First-principles data

compound, symmetry, theory, calculated E_gap [eV], experiment
Sc3Co2In4, "P-6, No. 174", DFT (r2SCAN), 0.0, -
Ga2Te2Se, Imm2, HSE06+D3, 1.7, "Ga2Te2Se (defect zincblende, vacancies without long-range order, F-43m): band gap 1.27 eV (optical transmission and reflectance)"
Tl2TeI4, "I4/mmm, No. 139", hybrid DFT (HSE06), 1.8, -
CsCl-type YIn, -, DFT (PBEsol), 0.0, -
K3VO4, "Pnma, No. 62", DD-r2SCANH, 7.9, -
CsLaZnTe3, "Cmcm, No. 63", hybrid DFT (HSE06), 2.3, "band gap 2.12 eV (orthorhombic, approximate)"
Tl2SrXeS2, P3m1, hybrid DFT (HSE06), 1.6, -
Sr2Ir3Ge, "R-3m, No. 166", DFT (r2SCAN), 0.0, -
Mg2PoTe, P3m1, r2SCAN+rVV10, 2.3, -
Tl2PdSe2, "Pbam, No. 55", HSE06+D3, 0.0, -
BaThSc2Si2, P4/nmm, DFT (r2SCAN), 0.0, -
NaTaO3, R3c, hybrid DFT (HSE06), 4.4, NaTaO3 (perovskite): band gap 4.0 eV (undoped photocatalyst)
NaScTiO4, Pnma, DFT (r2SCAN), 3.0, -
PbGeS2, "P1, No. 1", r2SCAN+rVV10, 1.3, -
LuBi(PO4)2, "I-4m2, No. 119", DFT (r2SCAN), 5.4, -
Li4AsCl, "I41/amd, No. 141", DFT (r2SCAN), 2.3, -